Calculated properties

LDA gives tetragonal Al1 F4 K1 (space group #119) a theoretical bandgap energy of 6.08 eV. GGA-PBE predicts that the (110) surface of thortveitite (Sc2Si2O7) (space group C2/m) (15.4 Å film) has a theoretical bandgap energy of 3.94 eV. vdW-DF2 gives monoclinic Mo1 S10 W4 (space group #8) a theoretical bandgap energy of 0.88 eV. HSE06@PBE predicts that a 2D sheet of orthorhombic Ge2 Se1 Te1 (space group #26) (layer count 2) (remark: doubtful: the cells may differ in a second way, such as a distortion that only some of them made, so their differences needn't come from the stated change) has a theoretical bandgap energy of 0.85 eV. HSE06@PBE predicts that Mg1 O1 (001) (10.5 Å thick layer) has a theoretical bandgap energy of 5.20 eV. As measured, bulk Mg1 O1 (rock salt, Fm-3m) has a band gap of 7.83 eV. HSE06@PBE gives orthorhombic Au2 K1 Li1 S2 (010) (space group #38) (8.8 Å thick layer) (remark: doubtful: the cells may differ in a second way, such as a distortion that only some of them made, so their differences needn't come from the stated change) a theoretical bandgap energy of 2.85 eV. mBJ predicts that BiSbS3 (space group Cm) has a theoretical bandgap energy of 1.43 eV. HSE predicts that monoclinic Ge2 N8 Si1 Sn3 (space group #8) has a theoretical bandgap energy of 1.59 eV. GGA-PBEsol gives a sheet of Sb2Se2Te (space group R3m) (2 layers) a theoretical bandgap energy of 0.32 eV. LDA gives rhombohedral Bi2 Mn1 Te4 (space group #166) a theoretical bandgap energy of 0.29 eV. In the lab, Bi2 Mn1 Te4 (R-3m) shows a band gap of 0.17 eV (single crystal, 30 K, infrared interband onset). HSE06@PBE gives the (0001) surface of β-Si3N4 (space group P63/m) (4.4 Å film) a theoretical bandgap energy of 2.55 eV. In experiments on bulk Si3N4 (amorphous), the band gap is 5.0 eV (approximate value). GGA-PBE gives rhombohedral As3 Mg2 Sn2 (11-20) (space group #160) (4.0 Å thick layer) a theoretical bandgap energy of 0.00 eV.